orthorhombic InBr (space group Cmcm) was studied in TM, where its computed bandgap equals 0.74 eV. Measurements on it find a band gap of 2.13 eV (an indirect exciton gap, at 2 K, by wavelength-modulated absorption, on a single crystal).
Within GGA-PBEsol, hexagonal Ti₃Cu₄Sn₂ (space group P6̄2m) is found to have a computed bandgap of 0.00 eV.
Within sX-LDA, Mg2CdZnO4 (space group P-4m2) (+1% biaxial strain in the (001) plane) is found to have a computed bandgap of 2.78 eV.
Within HSE, tetragonal Li₄OI₂ (space group I4/mmm) is found to have a computed bandgap of 5.39 eV.
Within HSE, tetragonal TiMoZn₄ (space group P4/mmm) is found to have a computed bandgap of 0.00 eV.
Na2AcYS4 (space group P2/m) (at 1.5 GPa) was studied in M06-SX, where its computed bandgap equals 3.60 eV.
MgSnN2 (space group R3m) was studied in LDA, where its computed bandgap equals 0.00 eV. In experiments on MgSnN2 (alloy, Fm-3m), the band gap is 2.3 eV.
SiSe2 (space group Ibam) was studied in PBEsol+D3(BJ) (remark: doubtful: it relaxed to a cell whose proportions differ from the given one's by over 8%), where its computed bandgap equals 1.26 eV. In experiments on SiSe2 (phase not stated), the band gap is 2.4 eV.
Within HSE, cubic MnFe₂Si (space group Fm3̄m) (+0.75% uniaxial strain along [001]) is found to have a computed bandgap of 0.00 eV.
Within GGA-PBEsol, monoclinic Y₃Bi₅O₄ (space group C2) is found to have a computed bandgap of 0.00 eV.
orthorhombic V₃Cr₂W₇ (space group Immm) (+2.4% biaxial strain in the (100) plane) was studied in HSE, where its computed bandgap equals 0.00 eV.
Sr2AgAu4Sb3 (space group P-4m2) was studied in HSE, where its computed bandgap equals 0.00 eV.
hexagonal Sr₂FeAuP₂ (space group P6̄m2) was studied in HISS (remark: not the ground state; doubtful: the run may have ended in a false, metastable or unconverged electronic or spin state), where its computed bandgap equals 0.00 eV.
Within HSE, rhombohedral AgFe₂IO₆ (space group R3) is found to have a computed bandgap of 3.33 eV.
hexagonal WTaSi₂ (space group P6̄m2) was studied in BEEF-vdW, where its computed bandgap equals 0.00 eV.
Within vdW-DF-C09, cubic MgYPt₂ (space group Fm3̄m) is found to have a computed bandgap of 0.00 eV.